DFT results

Calculations on a Sc substitutional on Zr (Sc$_{\mathrm{Zr}}$) (13-fold site) in hexagonal In$_{2}$CoZr$_{6}$ (P$\bar{6}$2m) (1 in 18) with PBEsol yield a substitution energy of -0.14 eV. With PET-OMAD-S+D3(BJ) (machine-learned potential), we obtain for a neutral As monovacancy (V$_{\mathrm{As}}$) (site 2 of 3) in monoclinic In$_{6}$NAs$_{5}$ (Cm) (36-atom cell, from the pure elements) a formation energy of 1.57 eV. Calculations on the (100) surface plane of tetragonal Cu$_{3}$Ba$_{2}$Se$_{2}$O$_{2}$ (I4/mmm) (4.0 Å film) with PBEsol yield a mean distance to the nearest neighbour of 2.271 Å, a distance between the film's outermost nuclei of 6.666 Å and a shortest distance between two atoms of 2.012 Å. With PBEsol, we obtain for the (100) surface of CaCo2SiP (I4mm) (5.7 Å film) a density of states within about 0.2 eV of the Fermi level of 0.678 states/eV per atom. With PBEsol, we obtain for alpha-WB a volume of 10.3 Å³/atom. Measurements on it find a volume of 10.27 Å³/atom (diffraction). With LDA, we obtain for the (110) surface plane of cubic AlCoVTi (F$\bar{4}$3m) (10.5 Å film) a net magnetic moment of 0.61 μB/atom. With r2SCAN+SOC, we obtain for an In substitutional on Sn (In$_{\mathrm{Sn}}$) in hexagonal SnAu$_{2}$Ba (P6$_{3}$/mmc) (1 in 8) (remark: doubtful: it includes the strain energy of another functional's geometry) a substitution energy of -0.15 eV. With r²SCAN, we obtain for the (110) surface plane of cubic CoRuY$_{2}$ (Fm$\bar{3}$m) (14.1 Å film) (remark: doubtful: the cells may be in different spin or electronic states, so their differences needn't come from the stated change) a work function of 3.58 eV. Calculations on triclinic Ag$_{2}$Cu$_{2}$Pd$_{7}$Ni (P1) with r²SCAN yield a net magnetic moment of 0.15 μB/atom. With BLYP, we obtain for an Al substitutional on Co (Al$_{\mathrm{Co}}$) (next to 6 Co, 3 Cu and 3 Ni) in rhombohedral CuNiCo$_{4}$ (R3) (1 in 16) (remark: doubtful: it includes the strain energy of another functional's geometry) a substitution energy of -1.12 eV. With HSE06, we obtain for the (101) surface plane of tetragonal Cu$_{6}$Pt (I4/mmm) (8.0 Å film) a density of states within about 0.2 eV of the Fermi level of 0.281 states/eV per atom. With PBEsol, we obtain for a neutral Ga-on-La antisite defect (Ga$_{\mathrm{La}}$) in hexagonal GaMnLa$_{3}$Se$_{7}$ (P6$_{3}$) (24-atom cell) (remark: not the ground state; doubtful: the moment doesn't fit the electron count, so bands are partly filled on this k-mesh) a net spin moment of the cell of 7.5 μB and a largest spin moment on one atom of 3.587 μB. Calculations on the (010) surface plane of monoclinic InBi$_{3}$Se$_{6}$ (P2$_{1}$/m) (6.2 Å film) with HSE06 yield a calculated band gap of 1.83 eV. Experiment gives Bi1.5In0.5Se3 (alloy, R-3m) a band gap of 0.6 eV (film, optical). Calculations on monoclinic AlSiSe (C2/m) with r2SCAN+rVV10 yield a lattice constant a of 6.582 Å, a lattice constant b of 3.802 Å, a lattice constant c of 11.43 Å, a density of 3.172 g/cm³, a mean distance to the nearest neighbour of 2.406 Å and a mean distance from Se to its 3 nearest neighbours of 2.454 Å. Calculations on a Sc substitutional on Ti (Sc$_{\mathrm{Ti}}$) in L12 Pd$_{3}$Ti (11.1% Sc) with r2SCAN-L (remark: doubtful: the average over energy may be far from the value at the Fermi level itself, and can even change the other way) yield a density of states within about 0.4 eV of the Fermi level of 0.604 states/eV per atom. With r2SCAN-L, we obtain for YGa6Al (P4/mmm) a density of states within about 0.4 eV of the Fermi level of 0.393 states/eV per atom. Calculations on the (010) surface plane of orthorhombic TiRb$_{2}$F$_{5}$ (Immm) (9.5 Å film) with HSEsol yield a net magnetic moment of 0.12 μB/atom. With r2SCAN+SOC, we obtain for B substituting for S (site 1 of 2) in Y8CP3S4 (R-3m) (1 in 8) a density of states within about 0.4 eV of the Fermi level of 0.211 states/eV per atom. Calculations on orthorhombic Ga$_{3}$Ru$_{2}$Ca (Cmcm) with PBEsol yield a volume of 17.8 Å³/atom. With r2SCAN+rVV10, we obtain for a Re substitutional on Mn (Re$_{\mathrm{Mn}}$) in a sheet of Mn$_{2}$MgO$_{8}$ (1 in 6) (remark: doubtful) an ionization energy of 8.83 eV. Calculations on a neutral O vacancy in CrCdO6I (P312) (27-atom cell) with HSE06 (remark: not the ground state) yield a calculated widest gap near the Fermi level of 2.208 eV, a calculated gap between filled and empty levels of 2.208 eV, a net spin moment of the cell of 9 μB and a largest spin moment on one atom of 2.535 μB. Calculations on the (110) surface plane of tetragonal NiCoRu (I4mm) (10.8 Å film) with PBEsol yield a work function of 4.98 eV. Calculations on GaAl3N2As2 (P1) with vdW-DF-cx yield a density of states within about 0.4 eV of the Fermi level of 0.064 states/eV per atom. With PBEsol, we obtain for a neutral C monovacancy (V$_{\mathrm{C}}$) (site 1 of 4) in monoclinic CrNb$_{4}$ZrC$_{6}$ (P2/m) (24-atom cell) (remark: not the ground state) a density of states within about 0.4 eV of the Fermi level of 0.418 states/eV per atom, a spin polarisation near the Fermi level of 11.86 %, a net spin moment of the cell of 2.89 μB and a largest spin moment on one atom of 1.717 μB.